Computed values

* AlAs0.969N0.031 [F-43m], random alloy: r²SCAN mean atomic volume 22.4 Å³ per atom
* lanthanum vanadium oxide La₃VO₆ [Cmc2₁, orthorhombic]: r2SCAN+U mean atomic volume 16.0 Å³ per atom
* LaSbO4 [P21/c]: r²SCAN mean atomic volume 14.8 Å³ per atom
* MnCoP [Pnma]: r²SCAN mean atomic volume 11.3 Å³ per atom; vs experiment: volume 11.68 Å³/atom (diffraction)
* rocksalt YSe [Fm3̄m, cubic]: r²SCAN mean atomic volume 23.9 Å³ per atom; vs experiment: volume 23.19 Å³/atom (diffraction)
* Gd₂SiI₂ [P3̄m1, trigonal]: r2SCAN+rVV10 mean atomic volume 33.2 Å³ per atom
* Au₂Sb₃Xe₂F₁₉ [P1̄, triclinic]: r2SCAN+rVV10 mean atomic volume 16.9 Å³ per atom
* ZrRh₀.₇₅Co₀.₂₅P [Pnma, orthorhombic], configurationally random alloy: r²SCAN mean atomic volume 14.9 Å³ per atom
* BaCaPdGa intermetallic [R3m, rhombohedral]: r2SCAN+rVV10 mean atomic volume 32.9 Å³ per atom
* MgMnVP₂O₈F₂ [P1̄, triclinic]: r²SCAN mean atomic volume 11.7 Å³ per atom
* lanthanum nickel oxide LaNiO₃ [Pnma, orthorhombic]: r²SCAN mean atomic volume 11.3 Å³ per atom; vs experiment: LaNiO3 (R-3c): volume 11.25 Å³/atom (diffraction)
* PbTe₀.₂₅₇Se₀.₇₄₃ [Fm3̄m, cubic], configurationally random alloy: r2SCAN+rVV10 mean atomic volume 30.3 Å³ per atom